DFT results

Crystal	Space group	Case	Theory	Remark	Result	measured
ThMg15	P-6m2	-	BEEF-vdW	-	net magnetic moment μ 0.00 μB/atom	-
Gd(SeO3)Cl	Pnma	-	an estimate of Ce³⁺'s light (r²SCAN+U ΔSCF and a learned potential's force constants, scaled to measurement)	-	estimated photon energy of 5d → 4f emission from trivalent cerium 3.49 eV	-
BiSb3Se6	P21/m	-	G0W0@r²SCAN (with r²SCAN's spin-orbit coupling added)	-	computed minimum direct band gap (G0W0+SOC) 1.23 eV; computed ΔE_g (direct minus fundamental, SOC-corrected G0W0) 0.03 eV	-
Ge5Se6	C2/m	-	hybrid DFT (HSE06)	-	computed band gap E_g 0.00 eV	-
LiMgAlSe3	Cm	-	G0W0@r²SCAN (with r²SCAN's spin-orbit coupling added)	-	computed minimum direct band gap (G0W0+SOC) 4.07 eV; computed ΔE_g (direct minus fundamental, SOC-corrected G0W0) 0.05 eV	-
Ba2HgO2Cl2	C2/m	-	DFT (r2SCAN)	-	energy of the next band above the CBM at the same k-point, relative to the CBM 1.26 eV; minimum energy spacing between the highest and second-highest valence bands near the band edge 0.00 eV; effective hole mass m_h* along the direction of smallest mass 2.10 m_0; m_h* along the heaviest direction 28.77 m_0; energy separation between the VBM and the opposite-spin valence band edge 0.00 eV; separation ΔE between the top valence band and the next lower band at the hole band edge 0.08 eV	-
LaCuSn (11-24) surface	P63/mmc	-	DFT (r2SCAN)	-	work function Φ 3.58 eV	-
SiSeS	P21/c	interstitial Ga	the study of a defect (r²SCAN+rVV10, against HSE06's band edges)	-	E_f(defect) at E_F = (E_V + E_C)/2 for the most favorable chemical potentials 1.85 eV; interstitial E_f at E_F = E_g/2 (elemental chemical potential) 1.24 eV	-
Ba2ZnReO6	Fm-3m	-	DFT (r2SCAN)	-	net magnetic moment μ 0.10 μB/atom	net moment = 0.024 μB/atom (roughly, the net moment of a canted ferromagnet, at 2 K, by SQUID magnetometry, on a polycrystal)
CoSn2	I4/mcm	-	DFT (r2SCAN)	-	compression modulus 105 GPa	-
Th3Pb	Pm-3m	-	DFT (r2SCAN)	-	mean atomic volume 30.8 Å^3/atom	-
La4Mg3In	Fmm2	spin polarization neglected	DFT (r2SCAN)	-	heat of formation -0.27 eV atom⁻¹	-
Ni2V2O7	P21/c	(010) surface	r²SCAN+U	-	energy of adsorption E_ad of H bound to an anion -0.41 eV	-
CeBr2	P63/mmc	-	r²SCAN+rVV10	-	mean atomic volume 32.9 Å^3/atom	-
CeB2C	R-3m	-	DFT (r2SCAN)	-	mean atomic volume 11.9 Å^3/atom	volume = 11.85 Å³/atom (diffraction)
Y2MgIr2	Immm	-	DFT (r2SCAN)	-	mean energy for a set of vacant lattice sites 1.98 eV	-
beta-CdP2	P43212	point defect Sn_P	r²SCAN, against HSE06's band edges	-	donor depth below E_c 1.73 eV; acceptor CTL w.r.t. VBM 0.94 eV; deepest defect level measured from the nearest band edge 0.94 eV; defect PL peak position 1.04 eV; classical capture barrier 1.71 eV	-
HfCrB4	Pbam	-	DFT (r2SCAN)	-	mean atomic volume 8.9 Å^3/atom	-
ZnBeTe2	Pna21	-	r²SCAN+rVV10	-	net magnetic moment μ 0.00 μB/atom	-
FeVO4	Cc	-	DFT (r2SCAN)	-	net magnetic moment μ 0.00 μB/atom	-
AlSiCN	Pmn21	(120) surface	r²SCAN+rVV10	-	specific surface energy 2.81 J/m^2	-
Li3NdP2 (01-11) surface	P-3m1	slab: large	the study of adsorption in HSE06 (starting from r²SCAN's structures)	-	CO adsorption energy (HSE06) -0.30 eV	-
Ca3Co2Ge3O12	Ia-3d	-	r²SCAN+U	-	shear modulus 67 GPa; Young's modulus (Y) 174 GPa	-
NdAgSn	P63mc	-	r²SCAN+rVV10	-	shear modulus 45 GPa; Young's modulus (Y) 113 GPa	-
MnPtBe2	Fm-3m	-	DFT (r2SCAN)	-	maximum on-site magnetic moment 3.49 μB; μ_0M 0.92 T; unsigned degree of spin polarisation at E_F 38 %; energy of the lowest non-ferromagnetic order relative to the ferromagnetic state 172 meV per magnetic atom	-
MoSb2Se	P21/c	(001) surface	DFT (r2SCAN)	on the Se side of (001), next to Sb	r2SCAN activation energy for dissociation of adsorbed NH3 1.08 eV; kinetic barrier to dissociative adsorption of NH3 gas with the r2SCAN meta-GGA 0.75 eV; dissociative chemisorption energy of NH3 with fragments on neighbouring sites at the r²SCAN level 0.20 eV; TS energy for NH3 bond scission calculated with the r2SCAN meta-GGA 0.745 eV	-
Mg2CdSe3	Cc	Br on Se's site	a hydrogen-like model (on r²SCAN+rVV10's band mass)	a hydrogen-like estimate	deepest defect level from the nearest band edge (HSE06) 0.05 eV; HSE06 donor transition level of the dopant below the conduction-band minimum 0.05 eV	-
Ca2AgO2Cl2	I4/mmm	-	r²SCAN+rVV10	-	mean atomic volume 17.4 Å^3/atom	-
Ruddlesden-Popper Ba2ZrO4	I4/mmm	interstitial As	DFT (r2SCAN)	-	total magnetic moment of the cell with one extra As atom relative to the pristine cell 1 μB	-
TiSnO4 (010) surface	Cmmm	-	DFT (r2SCAN)	-	VBM depth below vacuum 7.45 eV	-
ZrMoN	P4/nmm	-	DFT (r2SCAN)	-	Wulff shape elongation 1; flatness of the equilibrium crystal habit 1.401; proportion of the equilibrium particle surface occupied by the dominant facet type 54 %; Wulff-shape surface energy Σγ_hkl A_hkl/ΣA_hkl 1.86 J/m^2; nanoparticle formation energy (size 5 nm) -1.043 eV atom⁻¹; Wulff crystal sphericity 0.81	-
PdIn24As7Se48	P1	-	r²SCAN+rVV10	the magnetic order is undecided	maximum on-site magnetic moment 0.36 μB; μ_0M 0.01 T; energy of the lowest non-ferromagnetic order relative to the ferromagnetic state 0.0 meV per magnetic atom	-